Computed values

r²SCAN gives intermetallic NbNiCo4 (F-43m, no. 216) (in the NbIrCo4 lattice) a calculated E_gap of 0.00 eV.
GGA-PBEsol gives B5P3AsSb (R3m, no. 160) (remark: doubtful: the gap is so narrow that the bands may be crossed or inverted) a calculated E_gap of 0.11 eV.
SCAN gives ordered TaSi0.5Ge1.5 (C2, no. 5) a calculated E_gap of 0.00 eV. As measured, TaSi0.5Ge1.5 (alloy) has a band gap of 0 eV (metallic, no gap).
GGA-PBEsol predicts that intermetallic Mo2IrRh (P4/mmm, no. 123) (+1.6% biaxial strain parallel to (001)) has a calculated E_gap of 0.00 eV.
GGA-PBEsol predicts that CsGaSe2 (C2/c) has a calculated E_gap of 2.46 eV.
RS-DDH gives BaSrMgB2S6 (Cm, no. 8) a calculated E_gap of 3.10 eV.
HSE gives intermetallic Nb2TiMo (Fm-3m, no. 225) (in the Nb2WMo lattice) a calculated E_gap of 0.00 eV.
SCAN0 gives Ba3PCl3 (Pm-3m, no. 221) (in the Sr3PCl3 lattice) a calculated E_gap of 1.94 eV.
HSE12s predicts that Pd5AuCu2 (I4/mmm) has a calculated E_gap of 0.00 eV.
HSE gives Co2Si2Ge (P-3m1, no. 164) a calculated E_gap of 0.00 eV.
GGA-PBEsol predicts that Ag2HgI4 (P-42m) has a calculated E_gap of 0.97 eV. As measured, Ag2HgI4 (I-4) has a band gap of 2.45 eV (nanostructure, diffuse reflectance).
GGA-PBEsol predicts that intermetallic Au3Cu5 (Cmmm, no. 65) (+2.4% biaxial strain in (001), no Poisson relaxation) has a calculated E_gap of 0.00 eV.
evGW@r2SCAN predicts that Sn2PtS4Se2 (C2/m) has a calculated E_gap of 1.53 eV.
LDA predicts that intermetallic TaVNi6 (Cmmm, no. 65) (ε_[100] = +3%, uniaxial) has a calculated E_gap of 0.00 eV.
HSE gives the potassium zirconium fluoride KZrF5 (Immm, no. 71) (-1.5% biaxial strain in (001), no Poisson relaxation) a calculated E_gap of 8.32 eV.
GGA-PBEsol predicts that SrGaPO (P3m1, no. 156) has a calculated E_gap of 1.74 eV.